| crystal | symmetry | method | atomic volume [Å3/atom] | measured |
|---|---|---|---|---|
| rutile FeF2 | P42/mnm, no. 136 | AM05 | 12 | volume = 12.16 Å³/atom (diffraction) |
| spinel FeCr2S4 | Fd-3m | DFT-PBEsol | 16 | volume = 17.83 Å³/atom (diffraction) |
| K3Nb2AsSe11 | Cc, no. 9 | DFT-PBEsol | 27 | volume = 27.76 Å³/atom (diffraction) |
| hcp Mg | P63/mmc, no. 194 | DFT-PBEsol | 23 | volume = 23.24 Å³/atom (diffraction) |
| Na2SiO3 | Cmc21, no. 36 | rVV10 | 13 | volume = 12.58 Å³/atom (diffraction) |
| CsCl-type TlBr | Pm-3m, no. 221 | PET-MAD (a learned potential that was trained on r2SCAN), at its own relaxed structure and not DFT's | 32 | volume = 31.52 Å³/atom (diffraction) |
| orthorhombic MoO3 | - | optB88-vdW | 13 | volume = 12.68 Å³/atom (diffraction) |
| Ag7AsS6 | P213 | DFT-PBE | 21 | volume = 20.52 Å³/atom (diffraction) |
| α-Mg3Sb2 | - | DFT-PBEsol | 26 | volume = 26.18 Å³/atom (diffraction) |
| antifluorite Be2B | Fm-3m | PBEsol, at 300 K with vibrations, on the crystal relaxed again in that | 8 | volume = 8.49 Å³/atom (diffraction) |
| Cu3Au-type PtCu3 | - | PET-OMat (a learned potential that was trained on PBE), at its own relaxed structure and not DFT's | 13 | - |
| Pt5Se4 | P21/c | vdW-DF2 | 22 | volume = 18.35 Å³/atom (diffraction) |
| Th2S3 | Pnma | OFR2 | 23 | volume = 23.61 Å³/atom (diffraction) |
| AgAuTe4 | P2/c | B3LYP | 33 | volume = 27.81 Å³/atom (diffraction) |
| Sr3Cu2Sc2O5S2 | I4/mmm, no. 139 | rVV10 | 16 | volume = 15.42 Å³/atom (diffraction) |
| PbFeO(BO3) | Pnma, no. 62 | DFT (r2SCAN) | 13 | volume = 12.39 Å³/atom (293 K, diffraction) |